compound	space group	case	method	remark	result	lab value
cubic Laves phase Rh2Y	-	-	DFT (PBEsol)	-	DOS near EF (about ±0.4 eV) 0.702 states/eV per atom	-
ZnLi2GeO4	C2/m, #12	-	DFT (PBEsol)	-	computed electronic band gap 2.60 eV	-
Zn2SeTe	P3m1, #156	-	PET-OMAD-S (machine-learned potential)	-	wavenumber of the lowest-lying optical phonon at the Brillouin zone centre (negative if imaginary) 43.67 cm⁻¹	-
As2S3	-	nanosheet	r2SCAN meta-GGA	-	E_vac − E_CBM 3.66 eV	-
Mn2Sb	P4/nmm	-	MACE-MPA-0 (machine-learned potential)	not the ground state	ΔHf 0.04 eV atom⁻¹	formation enthalpy = -7.8 kcal/mol (298 K)
tetragonal SnO	-	-	DFT-LDA	-	cell volume per atom 16.7 Å^3/atom	volume = 18.13 Å³/atom (296 K, diffraction)
HfZrN2	P4/mmm, #123	(110) face, 9.1 Å thick film	DFT-LDA	-	workfunction 2.30 eV	-
Zr2HfN3	I4/mmm, #139	(001) face, 20.6 Å thick film	DFT (PBE)	-	surface formation energy 1.52 J m-2	-
ReLi2Na3O6	C2, #5	-	DFT (PBE)	doubtful: it includes the strain energy of another functional's geometry	ΔHf -1.81 eV atom⁻¹	-
CuNaO2	C2/m, #12	(100) face, 8.6 Å thick film	DFT (PBE)	-	surface formation energy 0.23 J m-2	-
LiH2OBr	Cmcm, #63	Br-site I, 1/8 substitution	r2SCAN meta-GGA	doubtful: it includes the strain energy of another functional's geometry	substitutional energy 0.75 eV	-
orthorhombic CrAs	-	(010) face, 3.6 Å thick film	DFT (PBE)	-	workfunction 5.07 eV	-
In2GaPAs2	P3m1	neutral P vacancy, 24-atom cell, from the pure elements	PET-MAD-S 1.6 (machine-learned potential)	-	E_f 2.90 eV	-
WSSe	P3m1, #156	neutral W monovacancy (site 1 of 4), supercell of 36 atoms	PBE+D3(BJ)	doubtful	net μ_spin per cell 0.279 μB; largest atomic spin magnetic moment 0.048 μB	-
Al5Cu4Ag	Cm, #8	-	DFT (PBEsol)	-	ΔHf -0.18 eV atom⁻¹	-
InAl3AsSb3	R3m, #160	-	DFT (PBEsol)	doubtful	low-frequency dielectric constant 15.2	-
Ti2Hf2N4Br3Cl	Pm, #6	-	optB88-vdW	doubtful	orientationally averaged effective hole mass (harmonic average) 0.524 m_e	-
SnMn3	P6_3/mmc, #194	-	DFT (PBE)	-	cell volume per atom 13.9 Å^3/atom	volume = 15.77 Å³/atom (diffraction)
ZrO2	P4_2/nmc, #137	-	PBE0@PBE	-	computed largest energy gap near the Fermi level 6.803 eV; computed highest occupied to lowest unoccupied eigenvalue gap 6.803 eV	band gap = 5.78 eV (tetragonal, direct)
CdMgSe2	P6_3mc, #186	(10-10) face, 11.2 Å thick film	RPBE	doubtful: it includes the strain energy of another functional's geometry	surface formation energy 0.39 J m-2	-
Co3NbTa2Ge2Si	Amm2, #38	-	DFT (PBE)	doubtful: it includes the strain energy of another functional's geometry	Nb3Co3Ge2Si–Ta3Co3Ge2Si mixing energy (P-62m endmembers as reference) -0.859 meV/atom	-
TaS2	R-3m, #166	nanosheet, 1 monolayer	PET-OMat-S (machine-learned potential)	doubtful: it includes the strain energy of another functional's geometry	ΔHf -1.04 eV atom⁻¹	-
Be3SrO4	P-62c, #190	Sr-site Ba, 1/6 substitution	HSE06@PBE	-	computed largest energy gap near the Fermi level 5.675 eV; computed highest occupied to lowest unoccupied eigenvalue gap 5.675 eV	-
ZrHf2SeS5	-	neutral Hf-on-Zr antisite defect in a sheet, supercell of 36 atoms	DFT (PBEsol)	-	thickness d from the bottommost to the topmost atom 3.062 angstrom; average outward relaxation of the first-neighbor shell around the defect -0.017 angstrom; maximum host-atom displacement 0.023 angstrom	-